First-principles data

Crystal; Symmetry; Case; expt.; Functional; Remark; Result
Ag2AsBi5Si4; P1, No. 1; -; -; GGA-PBEsol; -; ΔE_f 0.32 eV per atom
Al4As8GaIn3; Pm, No. 6; -; -; evGW0@r2SCAN; -; calculated energy band gap 1.53 eV
RbBe4As3; P4/mmm; neutral Be interstitial, 64-atom cell; -; r²SCAN; -; displacement d_max of the most displaced host atom 0.319 angstrom
CrN2W; R3m, No. 160; (11-20) surface plane, 4.3 Å thick; -; HISS; not the ground state; highest spin magnetic moment among all atomic sites 3.209 μ_B
Ti2NbB4; Immm; (010) surface, 8.1 Å film; -; HSE; -; vacuum work function 4.52 eV
Zr2TiPt2NiGe3; Imm2; -; -; DFT-LDA; -; calculated energy band gap 0.69 eV
Ag2Br3Cs; Cmcm, No. 63; Cl dopant on a Br site (Cl_Br) (4-fold site), 1 out of 12; -; DFT-LDA; doubtful: it includes the strain energy of another functional's geometry; energy of substitution -0.02 eV
Pd3V2; I4/mmm, No. 139; Ni dopant on a Pd site (Ni_Pd) (next to 4 Pd and 8 V), 1 out of 15; -; MACE-MPA-0 (machine-learned potential); -; energy of substitution 0.13 eV
NbPd2; I4/mmm, No. 139; (100) surface plane, 10.0 Å thick; -; r²SCAN; -; near-Fermi-level density of states (DOS, window half-width ≈ 0.2 eV) 1.079 states/eV per atom
AlAu4Mg2Sc; R-3m, No. 166; neutral Al vacancy (V_Al), 32-atom supercell; -; GGA-PBEsol; -; near-Fermi-level density of states (DOS, window half-width ≈ 0.4 eV) 0.422 states/eV per atom
Mg4VN4; P-43m; -; -; HSE; -; highest spin magnetic moment among all atomic sites 1.243 μ_B
AgCl6KOs; P1, No. 1; -; -; GGA-PBEsol; -; "cell length a 9.338 angstrom; b 9.348 angstrom; length of lattice vector c 9.349 angstrom"
CaIn3Sc2; P4/mmm, No. 123; (110) surface plane, 10.1 Å thick; -; HSE12s; doubtful: it includes the strain energy of another functional's geometry; surface energy 0.78 J/m^2
CaCl2-type O2Pt; -; Ga dopant on a Pt site (Ga_Pt), 1 out of 8; -; r²SCAN; -; "total spin moment per cell 0.930 μ_B; highest spin magnetic moment among all atomic sites 0.070 μ_B"
CaAl2O4; P21/m; -; -; BLYP; doubtful; conduction-band effective mass 1.39 m_0
W2STe3; Pm; sheet, 1 layer; -; DFT-LDA; doubtful; vacuum work function 5.14 eV
Si2Y; P6/mmm, No. 191; Al dopant on a Si site (Al_Si), 1 out of 24; -; GGA-PBEsol; -; near-Fermi-level density of states (DOS, window half-width ≈ 0.4 eV) 0.509 states/eV per atom
HfZrCN; P3m1; W substituting for Hf (next to 6 C), 1 in 8; -; HSE; -; near-Fermi-level density of states (DOS, window half-width ≈ 0.4 eV) 0.237 states/eV per atom
Ni3Pd; C2/m, No. 12; -; -; r²SCAN; -; lowest zone-center optical phonon frequency (negative if imaginary) -123.7 cm-1
Al3GaI4S4; Cm, No. 8; -; -; HSE06+D3(BJ); -; ΔE_f -1.12 eV per atom
CuSn4; P4/nbm, No. 125; (101) surface plane, 8.6 Å thick; -; HSEsol; doubtful; near-Fermi-level density of states (DOS, window half-width ≈ 0.2 eV) 0.310 states/eV per atom
NiO4Ta; I4_1md, No. 109; (110) surface plane, 9.3 Å thick; -; r2SCAN+rVV10; -; total magnetic moment per atom 0.17 μ_B/atom
Ga2Te5; I4/m, No. 87; Al dopant on a Ga site (Al_Ga), 1 out of 16; Ga2Te5 (I4/m): smallest direct gap = 1.36 eV (film, optical absorption corrected for scattering); WC; -; "calculated largest energy gap near the Fermi level 1.031 eV; calculated energy gap between occupied and unoccupied states 1.031 eV"
1T-PdSe2; -; Sn dopant on a Pd site (Sn_Pd), 1 out of 9; -; GGA-PBEsol; -; near-Fermi-level density of states (DOS, window half-width ≈ 0.4 eV) 0.390 states/eV per atom
CMgN2; Pnma, No. 62; O dopant on a N site (O_N) (site 2 of 2), 1 out of 16; -; GGA-PBEsol; -; "total spin moment per cell 1 μ_B; highest spin magnetic moment among all atomic sites 0.194 μ_B"
Ga4N3P; R3m, No. 160; (11-20) surface plane, 6.7 Å thick; -; r2SCAN+SOC; -; valence band maximum below the vacuum level 5.35 eV
Cd8SeS3Te4; Pm; -; -; MS1; -; calculated energy band gap 0.34 eV
HfZn3Ga3; R-3m; Ni substituting for Zn, 8.33% Ni; -; r2SCAN+SOC; -; near-Fermi-level density of states (DOS, window half-width ≈ 0.4 eV) 0.356 states/eV per atom
S10Sn3Zr2; P-3m1, No. 164; Al dopant on a Sn site (Al_Sn) (site 2 of 2), 1 out of 9; -; SevenNet-0+D3(BJ) (machine-learned potential); -; energy of substitution -1.00 eV
MoOCl3; C2; -; -; HSE; -; "calculated energy gap between occupied and unoccupied states 1.793 eV; highest spin magnetic moment among all atomic sites 0.836 μ_B"
OZr2; P-3m1, No. 164; -; -; GGA-PBEsol; -; ΔE_f -1.85 eV per atom
Zr6C4NO; C2/m; -; -; r²SCAN; -; "near-Fermi-level density of states (DOS, window half-width ≈ 0.4 eV) 0.245 states/eV per atom; modulus of rigidity (Hill average) 170.8 GPa; Hill-averaged Young's modulus 410.7 GPa; formation energy referenced to the C2/m phases of Zr6C5O and Zr6N5O -21.80 meV atom⁻¹; ν (Hill average) 0.203; longitudinal wave speed c_L in a polycrystal 8.216 km s⁻¹"